Simulation summary

Formula; Symmetry; Case; Method; Result; experiment
GaMgLu; P-62m, no. 189; -; DFT-r2SCAN; net moment 0.00 μB per atom; -
AgLi2B2; R-3m, no. 166; -; DFT-r2SCAN; "density 4.04 g/cm³; energy above competing phases 51 meV/atom; cohesive energy 3.85 eV/atom; states at Fermi level 0.18 per eV per atom"; -
AgLa; Pnma, no. 62; -; DFT-r2SCAN; net moment 0.00 μB per atom; -
TlLuTeSe; P21/m; -; r2SCAN+rVV10; calculated band gap 1.45 eV; -
Rb2SrTa2O7; I4/mmm; -; DFT-r2SCAN; energy of formation -2.98 eV per atom; -
Na2N2O5; P1, no. 1; -; DD-r2SCANH; excess of the least direct gap over the band gap by DD-r2SCANH 0.13 eV; -
Li3La3Tl2In; P-6; -; DFT-r2SCAN; "density 6.40 g/cm³; energy above competing phases 19 meV/atom; cohesive energy 2.98 eV/atom; states at Fermi level 0.96 per eV per atom"; -
Zr2FeAl3; R-3m; -; DFT-PBE; "density 5.22 g/cm³; energy above competing phases 20 meV/atom; cohesive energy 5.07 eV/atom; states at Fermi level 0.95 per eV per atom"; -
Cs2Tl2Al3F13; P4/mmm; -; DFT-r2SCAN; "density 5.45 g/cm³; energy above competing phases 37 meV/atom; cohesive energy 4.72 eV/atom"; -
LuRb3O3; C2/m, no. 12; -; DFT-HSE06; calculated band gap 3.46 eV; -
ordered Zr0.5Ti0.5Os; Fm-3m, no. 225; -; DFT-r2SCAN; "density 13.39 g/cm³; energy above competing phases 64 meV/atom; cohesive energy 7.31 eV/atom; states at Fermi level 0.15 per eV per atom"; -
SrCuF4; I4/mcm; -; DFT-PBEsol; net moment 0.00 μB per atom; -
NbLa3S6; R-3c, no. 167; -; r2SCAN+rVV10; "density 5.15 g/cm³; cohesive energy 5.89 eV/atom; states at Fermi level 0.381 per eV per atom"; -
quadruple perovskite Ru4Cu3LaO12; -; -; DFT-r2SCAN; energy of formation -1.38 eV per atom; -
Os2SrO6; Pmma, no. 51; -; DFT-r2SCAN; "largest atomic moment 0.87 μB; magnetisation 0.00 T; lead of parallel spins over the best other order -173 meV per magnetic atom"; -
TaZrScB6; P6mm, no. 183; -; DFT-r2SCAN; calculated band gap 0.00 eV; -
MgBiO2Cl; P4mm, no. 99; -; DFT-HSE06; calculated least direct gap 4.56 eV; -
BiYOSe2; P-3m1, no. 164; -; r2SCAN+rVV10; volume 23.1 Å³ per atom; -
PtRb2Cl4F2; I4/mmm, no. 139; -; r2SCAN+rVV10; net moment 0.00 μB per atom; -
MoOF3 (molybdenum oxytrifluoride); P4_2/mnm, no. 136; -; r2SCAN+rVV10; volume 12.8 Å³ per atom; -
zircon-type hafnium silicate; -; -; DFT-PBE; energy of formation -3.14 eV per atom; formation enthalpy = -2050.6 kJ/mol (hafnon (zircon structure), 298 K, drop solution calorimetry)
P2Se2S; Cmc21; start: r²SCAN; G₀W₀@r2SCAN; "least direct gap by G0W0 from r2SCAN 2.15 eV; excess of the least direct gap over the band gap by G0W0 from r2SCAN 0.17 eV"; -
La3Li3Sb4; I-43d, no. 220; -; DFT-r2SCAN; calculated band gap 0.49 eV; -
ScY2Si2; P4/mbm, no. 127; -; DFT-r2SCAN; volume 22.3 Å³ per atom; -
FrAtBr; Cmmm, no. 65; -; DFT-r2SCAN; volume 52.8 Å³ per atom; -
Pb2KF5; I4/mcm, no. 140; -; DFT-PBE; "density 5.87 g/cm³; energy above competing phases 74 meV/atom; cohesive energy 3.96 eV/atom"; -
Tl2PtCl6 (thallium hexachloroplatinate); Fm-3m, no. 225; -; DFT-r2SCAN; "shear modulus 10 GPa; Young's modulus 25 GPa"; -
GaCa2Se; Cmcm, no. 63; -; DFT-r2SCAN; energy of formation -1.40 eV per atom; -
BaSb; P-6m2, no. 187; -; r2SCAN+rVV10; net moment 0.00 μB per atom; -
Bi2EuO4I; P4/mmm, no. 123; -; DFT-PBE; energy of formation -1.70 eV per atom; -
PtCs; P6_3/mmc, no. 194; -; r2SCAN+rVV10; "shear modulus 12 GPa; Young's modulus 33 GPa"; -
Fe2NdBaO5; P4/mmm, no. 123; -; r2SCAN+U; volume 13.3 Å³ per atom; volume = 13.35 Å³/atom (diffraction)